hybrid DFT (HSE06) run on CSScY (space group P6̄m2, hexagonal) (remark: doubtful) finished: computed band gap = 0.57 eV
DFT (PBEsol) run on AgInSe₅Zn₃ (space group P1, triclinic) finished: computed band gap = 0.57 eV
DFT (r2SCAN) run on ordered Sc₀.₆Ga₀.₂Al₀.₂N (space group R3m, rhombohedral) finished: computed band gap = 2.81 eV
DFT (PBEsol) run on InGa3P2Sb2 (space group Pm), -4.5% uniaxial strain along [100], other dimensions held finished: computed band gap = 0.00 eV
rMGGAC run on Pt₅Rh (space group Cmmm, orthorhombic) finished: computed band gap = 0.00 eV
DFT (PBEsol) run on GeZr (space group P2₁/m, monoclinic) finished: computed band gap = 0.00 eV; vs experiment: GeZr (Pnma): band gap 0 eV (metallic, no gap)
r²SCAN0 run on GdO₄Ta (space group P2/c, monoclinic), biaxially strained by +2% in the (001) plane, cell otherwise fixed finished: computed band gap = 6.85 eV
mBJ run on monoclinic BaCO₃ (space group P2₁/m, monoclinic), under an applied pressure of 4 GPa finished: computed band gap = 6.55 eV
hybrid DFT (HSE06) run on Cu₂Ta₃ (space group I4/mmm, tetragonal) finished: computed band gap = 0.00 eV
DFT (PBEsol) run on Al₂GaP₃ (space group I4̄m2, tetragonal), ε_[001] = +1.2%, uniaxial finished: computed band gap = 1.41 eV
WC run on BGaP₂ (space group P3m1, trigonal), +1.6% equibiaxial strain in (101̄0) (remark: doubtful: the gap is so narrow that the bands may be crossed or inverted) finished: computed band gap = 0.11 eV
hybrid DFT (HSE06) run on Al₃CuRu₂ (space group Amm2, orthorhombic) finished: computed band gap = 0.00 eV
hybrid DFT (HSE06) run on MoNb₂V (space group C2, monoclinic) finished: computed band gap = 0.00 eV
hybrid DFT (HSE06) run on AgCu₂Ir (space group P4/mmm, tetragonal) finished: computed band gap = 0.00 eV
evGW0@r²SCAN run on ordered Cs₀.₅K₀.₂₅Rb₀.₂₅AuSe (space group Imm2, orthorhombic) finished: computed band gap = 3.28 eV
DFT (r2SCAN) run on NPtTa₃ (space group Pm3̄m, cubic) finished: computed band gap = 0.00 eV
r²SCAN+SOC run on ordered In₀.₄Ga₀.₆As₀.₈Sb₀.₂ (space group R3m, rhombohedral) finished: computed band gap = 0.00 eV
hybrid DFT (HSE06) run on NO₃Sr₂Ta (space group Cmcm, orthorhombic), -3.6% equibiaxial strain in (010) finished: computed band gap = 1.74 eV
hybrid DFT (HSE06) run on ordered Si₀.₅Ge₀.₅ (space group Fmmm, orthorhombic), -1% equibiaxial strain in (001) finished: computed band gap = 0.40 eV; vs experiment: Si0.5Ge0.5 (alloy, amorphous): optical gap 1.45 eV (film, hydrogenated a-Si,Ge:H, about 50 at.% Ge, glow discharge, Tauc plot)
PBEsol+DMFT run on ordered Hf₀.₅Ti₀.₅Al (space group P4/mmm, tetragonal), applied [001]–[110] shear of +4.5% finished: computed band gap = 0.00 eV
M06-2X run on Cs2K3NaH4F2 (space group C2) finished: computed band gap = 5.85 eV
DFT (r2SCAN) run on Ca₂InO₆Sb (space group C2/m, monoclinic), biaxially strained by +1.6% in the (100) plane, cell otherwise fixed finished: computed band gap = 2.67 eV; vs experiment: unstrained Ca2InO6Sb (P21/c): band gap 4.5 eV (powder, diffuse reflectance)
hybrid DFT (HSE06) run on Ba5Sb2OS (space group P4/mmm) finished: computed band gap = 1.16 eV
hybrid DFT (HSE06) run on ordered Sr₂Ir₂Al₀.₅Ga₀.₅Si (space group I4mm, tetragonal) finished: computed band gap = 0.00 eV